| Formula | Space group | Case | Functional | Remark | Result | experiment |
|---|---|---|---|---|---|---|
| Al5NiNbTi | P2 | - | PET-OMat-S (machine-learned potential) | - | shear modulus (Hill average) 63.07 GPa; Young's modulus (Hill average) 160.9 GPa; Poisson's ratio (Hill average) 0.276; longitudinal speed of sound in a polycrystal 6.713 km/s; transverse speed of sound in a polycrystal 3.734 km/s; elastic Debye temperature 498.2 K | - |
| GaAl3Cd2Te8 | C2 | - | PET-OMAD-S (machine-learned potential) | - | shear modulus (Hill average) 17.48 GPa; Young's modulus (Hill average) 43.65 GPa; Poisson's ratio (Hill average) 0.248; longitudinal speed of sound in a polycrystal 3.155 km/s; transverse speed of sound in a polycrystal 1.826 km/s; elastic Debye temperature 190.9 K | - |
| titanium (Ti) | P6/mmm | - | PET-OMat-S (machine-learned potential) | - | shear modulus (Hill average) 62.95 GPa; Young's modulus (Hill average) 157.7 GPa; elastic constant C11 203.0 GPa; elastic constant C12 85.94 GPa; elastic constant C13 29.12 GPa; elastic constant C33 259.4 GPa | shear modulus = 60 GPa (polycrystal, resonant ultrasound), Young's modulus = 152 GPa (polycrystal, resonant ultrasound), C11 = 178.9 GPa (300 K, measured polycrystal stiffness), C12 = 90.2 GPa (300 K, measured polycrystal stiffness), C13 = 60.8 GPa (300 K, measured polycrystal stiffness), C33 = 228.4 GPa (300 K, measured polycrystal stiffness) |
| Co4Y3As4 | Immm | - | PET-OMat-S (machine-learned potential) | - | shear modulus (Hill average) 50.34 GPa; Young's modulus (Hill average) 131.2 GPa; Poisson's ratio (Hill average) 0.303; longitudinal speed of sound in a polycrystal 5.011 km/s; transverse speed of sound in a polycrystal 2.664 km/s; elastic Debye temperature 344.2 K | - |
| Ba3Ni | Cmmm | - | MACE-MPA-0 (machine-learned potential) | - | shear modulus (Hill average) 4.76 GPa; Young's modulus (Hill average) 12.67 GPa; Poisson's ratio (Hill average) 0.332; longitudinal speed of sound in a polycrystal 2.200 km/s; transverse speed of sound in a polycrystal 1.104 km/s; elastic Debye temperature 100.0 K | - |
| ZnSr4 | I4/mmm | - | PET-OMAD-S (machine-learned potential) | - | shear modulus (Hill average) 10.71 GPa; Young's modulus (Hill average) 25.99 GPa; elastic constant C11 36.35 GPa; elastic constant C12 2.48 GPa; elastic constant C13 8.55 GPa; elastic constant C33 24.59 GPa | - |
| Y3Cu2In3 | P-62m | - | SevenNet-l3i5 (machine-learned potential) | - | shear modulus (Hill average) 18.30 GPa; Young's modulus (Hill average) 50.22 GPa; elastic constant C11 87.67 GPa; elastic constant C12 55.77 GPa; elastic constant C13 57.74 GPa; elastic constant C33 73.88 GPa | - |
| PtCu5 | Cmmm | at 5 GPa | EAM (force field) | - | shear modulus (Hill average) 70.23 GPa; Young's modulus (Hill average) 187.0 GPa; Poisson's ratio (Hill average) 0.331; longitudinal speed of sound in a polycrystal 4.718 km/s; transverse speed of sound in a polycrystal 2.370 km/s; elastic Debye temperature 352.1 K | - |
| SnZr2Se6 | P-31m | - | rev-vdW-DF2 | - | shear modulus (Hill average) 16.93 GPa; Young's modulus (Hill average) 43.02 GPa; elastic constant C11 87.11 GPa; elastic constant C12 26.94 GPa; elastic constant C13 15.18 GPa; elastic constant C33 31.35 GPa | - |
| AlCu8 | I4/mmm | - | MACE-MPA-0 (machine-learned potential) | - | shear modulus (Hill average) 44.69 GPa; Young's modulus (Hill average) 120.1 GPa; elastic constant C11 221.2 GPa; elastic constant C12 50.36 GPa; elastic constant C13 115.8 GPa; elastic constant C33 151.4 GPa | - |
| PbZnRh4Sc2 | R-3m | - | PET-OMat-S (machine-learned potential) | - | shear modulus (Hill average) 60.13 GPa; Young's modulus (Hill average) 158.3 GPa; elastic constant C11 235.7 GPa; elastic constant C12 105.6 GPa; elastic constant C13 93.30 GPa; elastic constant C33 237.8 GPa | - |
| Cd6S2Se3Te | Pm | - | PET-MAD-S 1.6 (machine-learned potential) | - | shear modulus (Hill average) 15.00 GPa; Young's modulus (Hill average) 40.85 GPa; Poisson's ratio (Hill average) 0.362; longitudinal speed of sound in a polycrystal 3.600 km/s; transverse speed of sound in a polycrystal 1.676 km/s; elastic Debye temperature 183.8 K | - |
| BeAg2GeS4 | I-42m | - | GGA-PBEsol | - | shear modulus (Hill average) 26.67 GPa; Young's modulus (Hill average) 71.45 GPa; elastic constant C11 87.17 GPa; elastic constant C12 61.99 GPa; elastic constant C13 64.19 GPa | - |
| Ag2Co3Ti2 | R3m | - | SevenNet-l3i5 (machine-learned potential) | - | shear modulus (Hill average) 26.93 GPa; Young's modulus (Hill average) 74.75 GPa; elastic constant C11 149.3 GPa; elastic constant C12 81.93 GPa; elastic constant C13 85.34 GPa; elastic constant C33 211.6 GPa | - |
| RhMnZrGe | F-43m | - | BEEF-vdW | - | shear modulus (Hill average) 75.26 GPa; Young's modulus (Hill average) 197.9 GPa; elastic constant C11 289.9 GPa; elastic constant C12 121.6 GPa; elastic constant C44 69.87 GPa; Poisson's ratio (Hill average) 0.314 | - |
| K2HgSiTe4 | I-42m | - | GGA-PBEsol | - | shear modulus (Hill average) 8.82 GPa; Young's modulus (Hill average) 22.96 GPa; elastic constant C11 31.09 GPa; elastic constant C12 13.79 GPa; elastic constant C13 9.04 GPa | - |
| MgPbSeTe | Pmn21 | - | PET-OMat-S (machine-learned potential) | - | shear modulus (Hill average) 10.48 GPa; Young's modulus (Hill average) 27.32 GPa; Poisson's ratio (Hill average) 0.304; longitudinal speed of sound in a polycrystal 2.556 km/s; transverse speed of sound in a polycrystal 1.357 km/s; elastic Debye temperature 142.2 K | - |
| Al6Cu3Rh | P3m1 | - | PET-OMat-S (machine-learned potential) | - | shear modulus (Hill average) 60.81 GPa; Young's modulus (Hill average) 154.3 GPa; elastic constant C11 187.6 GPa; elastic constant C12 81.20 GPa; elastic constant C13 52.69 GPa; elastic constant C33 252.9 GPa | - |
| AlSCl | R3m | - | rev-vdW-DF2 | - | shear modulus (Hill average) 16.28 GPa; Young's modulus (Hill average) 41.03 GPa; elastic constant C11 91.03 GPa; elastic constant C12 25.12 GPa; elastic constant C13 7.48 GPa | - |
| Ba2Cd2AsSbF2 | P4mm | - | PET-MAD-S 1.6 (machine-learned potential) | - | shear modulus (Hill average) 23.55 GPa; Young's modulus (Hill average) 59.94 GPa; elastic constant C11 94.90 GPa; elastic constant C12 17.31 GPa; elastic constant C13 32.32 GPa; elastic constant C33 51.41 GPa | - |
| Cu3Co2Hf3 | P-62m | - | SevenNet-0 (machine-learned potential) | doubtful: it relaxed to a cell whose proportions differ from the given one's by over 8% | shear modulus (Hill average) 26.71 GPa; Young's modulus (Hill average) 74.18 GPa; elastic constant C11 135.8 GPa; elastic constant C12 80.68 GPa; elastic constant C13 107.6 GPa; elastic constant C33 157.5 GPa | - |
| SnFeBiSrO6 | R3 | on the lattice of SrBiFeTiO6 | HSE06 hybrid DFT | - | shear modulus (Hill average) 76.29 GPa; Young's modulus (Hill average) 199.7 GPa; elastic constant C11 299.7 GPa; elastic constant C12 161.7 GPa; elastic constant C13 104.8 GPa; elastic constant C33 247.8 GPa | - |
| Cd8SeTe7 | R3m | - | Stillinger-Weber (force field) | - | shear modulus (Hill average) 20.90 GPa; Young's modulus (Hill average) 54.09 GPa; elastic constant C11 73.87 GPa; elastic constant C12 30.21 GPa; elastic constant C13 27.42 GPa; elastic constant C33 76.83 GPa | - |
| Nb5MoMn4 | P4/mmm | - | PET-OMat-S (machine-learned potential) | - | shear modulus (Hill average) 78.00 GPa; Young's modulus (Hill average) 207.9 GPa; elastic constant C11 369.0 GPa; elastic constant C12 125.0 GPa; elastic constant C13 126.7 GPa; elastic constant C33 368.9 GPa | - |
| Pt3Pd4 | R3 | - | PET-OMat-S (machine-learned potential) | - | shear modulus (Hill average) 41.79 GPa; Young's modulus (Hill average) 117.2 GPa; elastic constant C11 271.1 GPa; elastic constant C12 170.5 GPa; elastic constant C13 154.8 GPa; elastic constant C33 288.2 GPa | - |
| paraelectric lithium metaniobate | - | - | SevenNet-l3i5 (machine-learned potential) | - | shear modulus (Hill average) 80.25 GPa; Young's modulus (Hill average) 202.6 GPa; elastic constant C11 254.3 GPa; elastic constant C12 77.85 GPa; elastic constant C13 97.89 GPa; elastic constant C33 224.6 GPa | LiNbO3 (R3c): shear modulus = 68 GPa, Young's modulus = 170 GPa |
| Rb3CsS2 | P-4m2 | - | SevenNet-0 (machine-learned potential) | - | shear modulus (Hill average) 4.93 GPa; Young's modulus (Hill average) 13.29 GPa; elastic constant C11 21.07 GPa; elastic constant C12 14.17 GPa; elastic constant C13 8.76 GPa; elastic constant C33 26.27 GPa | - |
| In3Hg2Li3Se8 | P-4 | - | PET-OMat-S (machine-learned potential) | - | shear modulus (Hill average) 13.99 GPa; Young's modulus (Hill average) 36.71 GPa; elastic constant C11 42.96 GPa; elastic constant C12 25.29 GPa; elastic constant C13 27.71 GPa; elastic constant C33 45.90 GPa | - |
| IrTi2 | Fd-3m | - | SevenNet-l3i5 (machine-learned potential) | - | shear modulus (Hill average) 29.32 GPa; Young's modulus (Hill average) 83.50 GPa; elastic constant C11 230.4 GPa; elastic constant C12 159.2 GPa; elastic constant C44 25.74 GPa; Poisson's ratio (Hill average) 0.424 | - |
| Ag2Au7 | P-31m | - | EAM (force field) | - | shear modulus (Hill average) 30.72 GPa; Young's modulus (Hill average) 86.38 GPa; elastic constant C11 205.6 GPa; elastic constant C12 132.6 GPa; elastic constant C13 121.7 GPa; elastic constant C33 216.2 GPa | - |
| VTaN | P4/nmm | - | MACE-MPA-0 (machine-learned potential) | - | shear modulus (Hill average) 116.2 GPa; Young's modulus (Hill average) 304.8 GPa; elastic constant C11 441.6 GPa; elastic constant C12 220.8 GPa; elastic constant C13 159.2 GPa; elastic constant C33 470.7 GPa | - |
| PtCd2Sr | Cmcm | - | PET-OMat-S (machine-learned potential) | - | shear modulus (Hill average) 21.21 GPa; Young's modulus (Hill average) 55.47 GPa; Poisson's ratio (Hill average) 0.308; longitudinal speed of sound in a polycrystal 2.996 km/s; transverse speed of sound in a polycrystal 1.579 km/s; elastic Debye temperature 180.3 K | - |